First-principles data

Calculations on a neutral Se vacancy in SnSSe [P21/m] (24-atom cell) with HSE06@PBE yield a theoretical widest gap near the Fermi level of 0.977 eV and a theoretical gap between filled and empty levels of 0.977 eV. When SnSSe (alloy, P-3m1) is measured, the band gap is 1.59 eV (nanostructure, diffuse reflectance). Calculations on the Sb_Se defect (site 1 of 2) in HfSeS [No. 8] (11.1% Sb) with PBE0 (remark: doubtful: differences from other cells or methods may come from unequal k-meshes, smearings or other settings) yield a theoretical widest gap near the Fermi level of 0.706 eV. With PBEsol, we obtain for the Va_Li⁰ defect (site 1 of 2) in ordered LiTa0.5Nb0.5O3 [No. 146] (40-atom cell) a theoretical widest gap near the Fermi level of 3.392 eV and a theoretical gap between filled and empty levels of 0.000 eV. With HSE06, we obtain for Ga substituting for Al in ScAlN2 [C2/m] (under +1% of biaxial strain in the (001) plane ({311} on the underlying cubic axes), 1 in 8) a theoretical widest gap near the Fermi level of 1.946 eV and a theoretical gap between filled and empty levels of 1.946 eV. With PBEsol, we obtain for CdAs2O6 [No. 162] a theoretical widest gap near the Fermi level of 2.129 eV and a theoretical gap between filled and empty levels of 2.129 eV. Calculations on Na3BiO4 [P2/c] with mBJ yield a theoretical widest gap near the Fermi level of 3.244 eV and a theoretical gap between filled and empty levels of 2.743 eV. In the lab, Na3BiO4 (P2/c) shows a band gap of 2.61 eV (monoclinic, powder). Calculations on the Va_O⁰ defect (site 5 of 6) in ordered Ga1.5Al0.5O3 [No. 8] (30-atom cell) with HSE06@PBE yield a theoretical widest gap near the Fermi level of 3.599 eV and a theoretical gap between filled and empty levels of 3.599 eV. When Ga1.5Al0.5O3 (alloy, monoclinic beta, C2/m) is measured, the band gap is 5.15 eV (film, XPS energy loss onset). Calculations on the Va_K⁰ defect in SnKAs [No. 186] (24-atom cell) with r²SCAN yield a theoretical widest gap near the Fermi level of 0.671 eV and a theoretical gap between filled and empty levels of 0.000 eV. Experimentally, undoped SnKAs (P63mc) has a band gap of 0.65 eV (powder, diffuse reflectance).